First-principles data

With r²SCAN, we obtain for a vanadium-for-silicon substitution in zinc-blende Si₀.₅Ge₀.₅ [No. 216] (site fraction 1/27) a lattice constant a of 5.555 Å, an average nearest-neighbor distance at the 4-coordinate dopant site of 2.451 Å and a relative change in volume per atom of 0.552 %. With r²SCAN, we obtain for SrScSb [No. 139] a lattice constant a of 4.654 Å and a unit-cell edge length c of 16.82 Å. With r²SCAN, we obtain for As substituting for Si (site 2 of 3) in V3CoNi2Si3 [P3m1] (1 in 12) (remark: doubtful) a lattice constant a of 3.786 Å, a unit-cell edge length c of 9.878 Å, an average nearest-neighbor distance at the 10-coordinate dopant site of 2.607 Å and a relative change in volume per atom of 1.817 %. With r²SCAN, we obtain for Ru₂GaP [No. 123] a lattice constant a of 2.929 Å and a unit-cell edge length c of 6.005 Å. Calculations on a magnesium-for-hafnium substitution (Mg(Hf)) (13-fold site) in Hf₃Te₂ [No. 139] (site fraction 1/15) with r2SCAN+rVV10 yield a lattice constant a of 3.703 Å, a unit-cell edge length c of 18.21 Å, an average nearest-neighbor distance at the 13-coordinate dopant site of 3.286 Å and a relative change in volume per atom of 0.842 %. Calculations on V substituting for Cu in orthorhombic Cu2GeSe3 [Imm2] (1 in 10) with r²SCAN yield a lattice constant a of 4.101 Å, a unit-cell edge length b of 11.74 Å, a unit-cell edge length c of 5.469 Å, an average nearest-neighbor distance at the 4-coordinate dopant site of 2.461 Å and a relative change in volume per atom of 1.697 %. Calculations on a selenium-for-oxygen substitution (Se(O)) in montroydite (mercury oxide) [No. 62] (site fraction 1/16) with r2SCAN+D3(BJ) yield a lattice constant a of 6.710 Å, a unit-cell edge length b of 5.605 Å, a unit-cell edge length c of 3.629 Å, an average nearest-neighbor distance at the 2-coordinate dopant site of 2.410 Å and a relative change in volume per atom of 4.994 %. Calculations on ordered In₀.₄Al₀.₆P [No. 5] with r²SCAN yield a lattice constant a of 12.59 Å, a unit-cell edge length b of 5.646 Å and a unit-cell edge length c of 8.902 Å. Calculations on In substituting for Be in BeTl2GeTe4 [I-42m] (1 in 4) with r²SCAN yield a lattice constant a of 8.584 Å, a unit-cell edge length c of 6.777 Å, an average nearest-neighbor distance at the 4-coordinate dopant site of 2.825 Å and a relative change in volume per atom of 2.180 %. With r²SCAN, we obtain for TaNi₃ [No. 194] a lattice constant a of 5.088 Å and a unit-cell edge length c of 4.274 Å. Calculations on a manganese-for-iridium substitution (Mn(Ir)) (site 2 of 2) in Ru₃Ir₂ [No. 187] (doped with 25% manganese) with r²SCAN yield a lattice constant a of 2.698 Å, a unit-cell edge length c of 21.33 Å, an average nearest-neighbor distance at the 12-coordinate dopant site of 2.606 Å and a relative change in volume per atom of -2.444 %. With r²SCAN, we obtain for Sc₂ZrPd₃ [No. 123] a lattice constant a of 3.252 Å, a unit-cell edge length c of 10.21 Å, a crystallographic density D_x of 7.691 g/cm3, an average nearest-neighbor distance ⟨d_NN⟩ of 2.838 Å and a shortest interatomic distance of 2.814 Å. With r²SCAN, we obtain for a calcium-for-magnesium substitution (Ca(Mg)) (next to 4 Mg and 12 Ni) in Mg₃YNi₈ [No. 160] (site fraction 1/12) a lattice constant a of 4.851 Å, a unit-cell edge length c of 23.87 Å, an average nearest-neighbor distance at the 16-coordinate dopant site of 2.906 Å and a relative change in volume per atom of 1.030 %. With r²SCAN, we obtain for a germanium-for-nitrogen substitution (Ge(N)) in AlN (aluminium nitride) [No. 225] (site fraction 1/27) a lattice constant a of 4.093 Å, an average nearest-neighbor distance at the 6-coordinate dopant site of 2.225 Å and a relative change in volume per atom of 4.467 %. Calculations on RhCu7 [Fm-3m] with r²SCAN yield a lattice constant a of 7.233 Å. Calculations on a lead-for-tin substitution (Pb(Sn)) (site 2 of 3) in ordered Sn₀.₁₈₇₅Si₀.₈₁₂₅ [No. 6] (site fraction 1/6) with r²SCAN yield a lattice constant a of 6.932 Å, a unit-cell edge length b of 3.981 Å, a unit-cell edge length c of 13.15 Å, an average nearest-neighbor distance at the 4-coordinate dopant site of 2.623 Å and a relative change in volume per atom of 0.466 %. Calculations on a selenium-for-sulfur substitution (Se(S)) (next to 2 Hf and 1 Zr) in HfZr₂S₃Te₃ [No. 1] (site fraction 1/12) with rVV10 yield a lattice constant a of 3.821 Å, a unit-cell edge length b of 6.528 Å, a unit-cell edge length c of 10.15 Å, an average nearest-neighbor distance at the 3-coordinate dopant site of 2.704 Å and a relative change in volume per atom of 0.380 %. Calculations on CdHg₃Zn₂Te₆ [No. 6] with r²SCAN yield a lattice constant a of 7.860 Å, a unit-cell edge length b of 4.529 Å and a unit-cell edge length c of 11.11 Å. Calculations on Ba₂AuO₂Br [No. 166] with r²SCAN yield a lattice constant a of 4.340 Å and a unit-cell edge length c of 29.91 Å. As measured, La2Cu9Mn3P7 (P-6) has a = 9.644, c = 3.903 Å (single crystal, 173 K, single-crystal X-ray diffraction). Calculations on La₂Cu₉Mn₃P₇ [No. 174] with r²SCAN (remark: not the ground state) yield a lattice constant a of 9.614 Å and a unit-cell edge length c of 3.902 Å. With r2SCAN+D3(BJ), we obtain for Ag substituting for Sb in tetradymite-type Sb2SeTe2 [R-3m] (1 in 14) a lattice constant a of 4.166 Å, a unit-cell edge length c of 30.24 Å, an average nearest-neighbor distance at the 6-coordinate dopant site of 2.932 Å and a relative change in volume per atom of -2.517 %. With r²SCAN, we obtain for Ni₃AgAl₂ [No. 123] a lattice constant a of 2.836 Å, a unit-cell edge length c of 9.245 Å, a crystallographic density D_x of 7.546 g/cm3, an average nearest-neighbor distance ⟨d_NN⟩ of 2.476 Å and a mean separation ⟨d⟩ between silver and its 14 closest neighbors of 2.804 Å. Calculations on an iron-for-iridium substitution (Fe(Ir)) in D019 WIr₃ (site fraction 1/18) with r²SCAN yield a lattice constant a of 5.496 Å, a unit-cell edge length c of 4.386 Å, an average nearest-neighbor distance at the 12-coordinate dopant site of 2.709 Å and a relative change in volume per atom of -0.642 %. With r²SCAN, we obtain for a magnesium-for-copper substitution (Mg(Cu)) in CaLaCuSe₂Te [No. 63] (site fraction 1/6) a lattice constant a of 4.167 Å, a unit-cell edge length b of 13.81 Å, a unit-cell edge length c of 11.83 Å, an average nearest-neighbor distance at the 4-coordinate dopant site of 2.617 Å and a relative change in volume per atom of 1.607 %. With r²SCAN, we obtain for a tantalum-for-titanium substitution (Ta(Ti)) (site 2 of 3) in Na₂Ti₆O₁₃ (disodium hexatitanate) [No. 2] (site fraction 1/12) a lattice constant a of 3.736 Å, a unit-cell edge length b of 7.802 Å, a unit-cell edge length c of 9.267 Å, an average nearest-neighbor distance at the 6-coordinate dopant site of 2.005 Å and a relative change in volume per atom of 1.286 %. Calculations on an iridium-for-ruthenium substitution (Ir(Ru)) in RuNi₃Al₄ [No. 65] (site fraction 1/4) with r²SCAN yield a lattice constant a of 5.674 Å, a unit-cell edge length b of 8.317 Å, a unit-cell edge length c of 4.138 Å, an average nearest-neighbor distance at the 14-coordinate dopant site of 2.681 Å and a relative change in volume per atom of 0.219 %. With r2SCAN+D3(BJ), we obtain for ordered In₀.₅Ga₀.₅S₀.₅Se₀.₅ [No. 160] a lattice constant a of 3.799 Å and a unit-cell edge length c of 48.64 Å. With r²SCAN, we obtain for Lu substituting for Te (4-fold site) in Ga2Te5 [I4/m] (1 in 20) a lattice constant a of 8.035 Å, a unit-cell edge length c of 6.912 Å, an average nearest-neighbor distance at the 4-coordinate dopant site of 3.107 Å and a relative change in volume per atom of -2.701 %. With HSE, we obtain for ordered Cd₀.₆Hg₀.₄S₀.₄Se₀.₆ [No. 160] a lattice constant a of 4.281 Å and a unit-cell edge length c of 52.45 Å. Calculations on ordered Sn₀.₄Ge₀.₂Si₀.₄ [No. 12] with GGA-PBEsol yield a lattice constant a of 7.210 Å, a unit-cell edge length b of 4.163 Å and a unit-cell edge length c of 17.45 Å. Calculations on Sb substituting for S (site 2 of 2) in AgGaS2 [Pna21] (1 in 16) with HSE yield a lattice constant a of 6.792 Å, a unit-cell edge length b of 8.126 Å, a unit-cell edge length c of 6.485 Å, an average nearest-neighbor distance at the 4-coordinate dopant site of 2.676 Å and a relative change in volume per atom of 2.361 %. With r²SCAN, we obtain for Bi substituting for Hf in HfPtSi [Pnma] (1 in 8) a lattice constant a of 6.605 Å, a unit-cell edge length b of 3.946 Å, a unit-cell edge length c of 7.571 Å, an average nearest-neighbor distance at the 15-coordinate dopant site of 3.116 Å and a relative change in volume per atom of 2.764 %.